DFT results

We ran r²SCAN+U on AuU(PO4)2 (space group C2/m) and found that its maximum integrated spin magnetization within an atomic sphere is 0.90 μB.

We ran r²SCAN on CrN (space group I41md) and found that its maximum integrated spin magnetization within an atomic sphere is 1.46 μB and its ΔE (lowest non-altermagnetic order minus lowest altermagnetic order) is -46 meV per magnetic atom. Measurements on CrN (orthorhombic, Pnma) find an ordered moment of 2.4 μB (for Cr).

We ran r²SCAN+U on BaCuO2 (space group C2/m) and found that its maximum integrated spin magnetization within an atomic sphere is 0.45 μB.

When Sc6ZrAl (space group Cmmm) is calculated with r²SCAN, the maximum integrated spin magnetization within an atomic sphere is 0.37 μB.

When Zn2GaCr3Se8 (space group R-3m) is calculated with r²SCAN, the maximum integrated spin magnetization within an atomic sphere is 2.90 μB.

When Cr3Pd13 (space group Amm2) is calculated with r²SCAN, the maximum integrated spin magnetization within an atomic sphere is 3.26 μB.

We ran r²SCAN+rVV10 on Cs2LiRuCl6 (space group P-3m1) and found that its maximum integrated spin magnetization within an atomic sphere is 0.73 μB.

When Na2HgNiF7 (space group Imma) is calculated with r²SCAN+U, the maximum integrated spin magnetization within an atomic sphere is 0.91 μB and the ΔE (lowest non-altermagnetic order minus lowest altermagnetic order) is -0.4 meV per magnetic atom.

We ran r²SCAN on Gd2Zr2O5Se2 (space group I4/mmm) and found that its maximum integrated spin magnetization within an atomic sphere is 6.93 μB.

When Ti6AuBi2 (space group P-62m) is calculated with r²SCAN, the maximum integrated spin magnetization within an atomic sphere is 0.56 μB.

We ran r²SCAN+U on Mg14NiCrO16 (space group Pmmm) and found that its maximum integrated spin magnetization within an atomic sphere is 3.09 μB.

We ran r²SCAN on AgCrSnSe3 (space group Cmcm) and found that its maximum integrated spin magnetization within an atomic sphere is 2.94 μB and its ΔE (lowest non-altermagnetic order minus lowest altermagnetic order) is -1.4 meV per magnetic atom.

We ran r²SCAN+U on Ca2CuIrO6 (space group P-1) and found that its maximum integrated spin magnetization within an atomic sphere is 1.09 μB.

When Pb4Fe3O8Cl (space group P4/mmm) is calculated with r²SCAN+U, the maximum integrated spin magnetization within an atomic sphere is 3.88 μB. In the lab, it shows an ordered moment of 3.94 μB (for Fe, at 10 K, by neutron diffraction, on a powder).

When Fe3Sb(PO4)4 (space group Pm) is calculated with r²SCAN+U, the maximum integrated spin magnetization within an atomic sphere is 3.98 μB.

When Sc2Mn2Si2C (space group I4/mmm) is calculated with r²SCAN, the maximum integrated spin magnetization within an atomic sphere is 2.61 μB and the ΔE (lowest non-altermagnetic order minus lowest altermagnetic order) is -167 meV per magnetic atom.

When Na3Ce2TiS6 (space group C2/m) is calculated with r²SCAN, the maximum integrated spin magnetization within an atomic sphere is 0.97 μB.

We ran r²SCAN+U on Rb2U3WO12 (space group C2/m) and found that its maximum integrated spin magnetization within an atomic sphere is 0.90 μB and its ΔE (lowest non-altermagnetic order minus lowest altermagnetic order) is -0.3 meV per magnetic atom.

We ran r²SCAN on FeRh6Al5 (space group Cmmm) and found that its maximum integrated spin magnetization within an atomic sphere is 3.41 μB.

We ran r²SCAN on Li3Ca2USe6 (space group C2/m) and found that its maximum integrated spin magnetization within an atomic sphere is 1.35 μB.

We ran r²SCAN on WFe2Ir (space group P4/mmm) and found that its maximum integrated spin magnetization within an atomic sphere is 2.37 μB, its mean spin splitting ⟨ΔE_s⟩ of the filled bands (topmost 1 eV) is 0.333 eV, its mean spin-splitting energy over the first 1 eV of the unoccupied bands is 0.20 eV, its max. current spin polarization P_max is 22 % and its ΔE (lowest non-altermagnetic order minus lowest altermagnetic order) is 5.1 meV per magnetic atom.

When Cr2CoP3 (space group Pm) is calculated with r²SCAN, the maximum integrated spin magnetization within an atomic sphere is 1.91 μB.

We ran r²SCAN+U on Ag2FeSbO6 (space group P21/c) and found that its maximum integrated spin magnetization within an atomic sphere is 4.00 μB and its ΔE (lowest non-altermagnetic order minus lowest altermagnetic order) is -17 meV per magnetic atom.

When Ni6ZnGe (space group P-6m2) is calculated with r²SCAN, the maximum integrated spin magnetization within an atomic sphere is 0.41 μB.

We ran r²SCAN on BaCuF5 (space group C2/m) and found that its maximum integrated spin magnetization within an atomic sphere is 1.15 μB.

When La2FeC4 (space group Ibam) is calculated with r²SCAN, the maximum integrated spin magnetization within an atomic sphere is 1.99 μB.

We ran r²SCAN on GdFeSb3 (space group Pbcm) and found that its maximum integrated spin magnetization within an atomic sphere is 7.13 μB and its ΔE (lowest non-altermagnetic order minus lowest altermagnetic order) is -14 meV per magnetic atom.

When Ti2Fe2IrPtGa2 (space group P-4m2) is calculated with r²SCAN, the maximum integrated spin magnetization within an atomic sphere is 2.15 μB.

When Zr2FeGe (space group P21/m) is calculated with r²SCAN, the maximum integrated spin magnetization within an atomic sphere is 2.28 μB.

When Li2Ba3UO6 (space group C2/m) is calculated with r²SCAN+U, the maximum integrated spin magnetization within an atomic sphere is 0.90 μB.

When Co2Rh7 (space group P-31m) is calculated with r²SCAN, the maximum integrated spin magnetization within an atomic sphere is 2.25 μB.

We ran r²SCAN on Ag2CrV2S6 (space group C2/m) and found that its maximum integrated spin magnetization within an atomic sphere is 2.52 μB.